DFT results

Rb3LiBe4As4 (space group Cm, #8) by hybrid DFT (HSE06) → computed band-gap energy 2.15 eV
K2Cu2IrO6 (space group C2/m, #12) by DFT (r2SCAN) → computed band-gap energy 0.70 eV
NaLiMg2N2 (space group P21/m) by hybrid DFT (HSE06) → computed band-gap energy 1.94 eV
Li5SbS (space group I4_1md, #109) by hybrid DFT (HSE06) → computed band-gap energy 2.30 eV
HfTaSe (space group P4/mmm, #123) by r²SCAN+rVV10 → computed band-gap energy 0.00 eV
NaAgF4 (space group C2/m) by G0W0 with spin-orbit coupling → computed band-gap energy 5.08 eV
Li7ONTe (space group Ima2, #46) by DFT (r2SCAN) → computed band-gap energy 3.01 eV
LiCr(CO3)2 (space group R-3, #148) by r²SCAN+U → computed band-gap energy 3.34 eV
La2NbReN6 (space group P2_1, #4) by hybrid DFT (HSE06) → computed band-gap energy 1.13 eV
Cs3AcV2O8 (space group P-3m1, #164) by hybrid DFT (HSE06) → computed band-gap energy 5.14 eV
Be2B3 (space group R-3m, #166) by DFT (PBE) → computed band-gap energy 0.00 eV
LaWN3 (space group Pna2_1, #33) by GW (G0W0 from r²SCAN) → computed band-gap energy 1.40 eV [experiment: LaWN3 (R3c): band gap = 1.2 eV (powder)]